Computed values

- CdZn3O4 in Cm: PBEsol computed energy gap 0.3 eV; vs experiment: CdZn3O4 (alloy, P63mc): band gap 2.46 eV (film, near-band-edge luminescence)
- B$_2$Al$_3$N$_4$P in #119: HSE12s computed energy gap 2.1 eV
- iron nickel germanide (Fe$_5$Ni$_6$Ge) in #12: r2SCAN computed energy gap 0.0 eV
- GaAlSTeSe in P1, P1 order with 43% unlike pairs: AM05 computed energy gap 1.9 eV
- Mg2MoO5 in Cmcm, at 15 GPa: HSE06 computed energy gap 3.0 eV
- calcium nickel oxide (Ca$_2$Ni$_2$O$_5$) in #123: PBEsol computed energy gap 0.0 eV
- Ti$_4$CoHg$_3$ intermetallic in #123: HSE06 computed energy gap 0.0 eV
- CdSiP$_2$ in #122, -2.4% uniaxial strain along [110]: HSE06 computed energy gap 2.1 eV; vs experiment: unstrained CdSiP2 (I-42d): band gap 2.2 eV
- Ta4CrW3N4 in I4mm, +1.5% biaxial strain in the (001) plane: HISS computed energy gap 0.0 eV
- BaAu$_4$Bi$_4$ intermetallic in #87: HSEsol computed energy gap 0.0 eV
- lanthanum manganese platinum arsenide (La$_2$MnPt$_3$As$_4$) in #115, no spin: HSE06 computed energy gap 0.0 eV
- barium sodium aluminum fluoride (BaNaAlF$_6$) in #149, at 1.5 GPa: GW (G0W0 from HSE06) computed energy gap 11.4 eV
- cubic AuV3N in Pm-3m: MGGAC computed energy gap 0.0 eV
- HfZrTiPtS$_8$ in #10: HSE06 computed energy gap 1.1 eV
- C$_5$BCl$_2$MnO$_5$ in #43: HSE06+D3 computed energy gap 5.1 eV
- BaPbSn2O6 in Amm2, -0.5% biaxial strain in the (001) plane: HSE06@PBE computed energy gap 2.5 eV